Simulation summary

| Compound | Symmetry | System | lab value | Functional | Remark | Result |
|---|---|---|---|---|---|---|
| Co8Nb2TaW | P3m1 | - | - | MACE-MPA-0 (machine-learned potential) | - | frequency of the lowest Γ-point optical mode (negative values denote imaginary frequencies) 72.02 cm⁻¹ |
| ordered ZrIrAl1.5Ga0.5 | Cm | +2% (010) biaxial strain | - | r²SCAN | - | cell volume per atom 17.2 Å3/atom |
| Na2InGaSe4 | I-4 | - | - | r²SCAN | - | cell volume per atom 28.4 Å3/atom |
| L12 FeNi3 | - | +1.5% (111) biaxial strain | unstrained FeNi3 (Pm-3m): volume 11.14 Å³/atom (diffraction) | rMS-RPBEl | - | cell volume per atom 11.1 Å3/atom |
| HfS8SnTi2 | P3m1 | - | - | rVV10 | - | CBM effective mass 1.09 m₀ |
| CuAlSe2 (copper aluminum diselenide) | Pmn2_1 | - | CuAlSe2 (chalcopyrite, I-42d): band gap 2.65 eV (110 K, direct) | r²SCAN | - | theoretical band gap 0.22 eV |
| CO2 | P42/mnm | at 0.5 GPa | CO2 (Pa-3) at ambient pressure: volume 14.82 Å³/atom (150 K, diffraction) | LDA | - | cell volume per atom 11.5 Å3/atom |
| GeNi3Se4 | Pc | - | - | r²SCAN | - | mass per unit volume 5.951 g/cm^3; average distance from each atom to its closest neighbor 2.307 Å; cell length a 6.633 Å; b 7.665 Å; c-axis lattice parameter 6.574 Å; lattice parameter β (conventional cell) 109.5 ° |
| HfO5W | C2/m | +1% axial strain in the [001] direction | - | PET-OMAD-S (machine-learned potential) | - | strain energy Es 0.494 meV atom⁻¹; σ_uniaxial (tensile > 0) 1.194 GPa |
| CoCu3 | I4/mmm | - | - | HSE06 | - | electronic DOS in a window of about ±0.2 eV centered on the Fermi energy 0.236 states/eV per atom; spin polarization P close to the Fermi level -7.73 %; maximum spin magnetic moment on a single atom 1.972 Bohr magnetons |
| cinnabar-type cadmium telluride | - | shear strain of +3.6% between the [11-20] and [0001] directions | unstrained CdTe (F-43m): band gap 1.44 eV (298 K) | HSE12s | - | theoretical direct gap Eg,dir 1.122 eV; median optical excitation energy 4.312 eV |
| ZrScTi2Ni8Ga4 | I4/mmm | - | - | PET-OMat-S (machine-learned potential) | - | B0 152 GPa |
| Ni4Rh | I4/mmm | -2% (001) biaxial strain | - | LDA+SOC | - | net magnetic moment μ 0.58 μ_B/atom |
| Cu6O8Zn | Fm-3m | - | - | LDA | doubtful: it includes the strain energy of another functional's geometry | ΔHf -0.88 eV atom⁻¹ |
| La3LuSSeTe2 | Pm | - | - | MACE-MPA-0 (machine-learned potential) | - | cell volume per atom 28.7 Å3/atom |
| F6NiPd | R-3 | ↑↑↓↓ | - | LDA+U | - | maximum spin magnetic moment on a single atom 1.735 Bohr magnetons; total energy relative to the ferromagnetically initialised calculation 0.540 meV per Ni atom |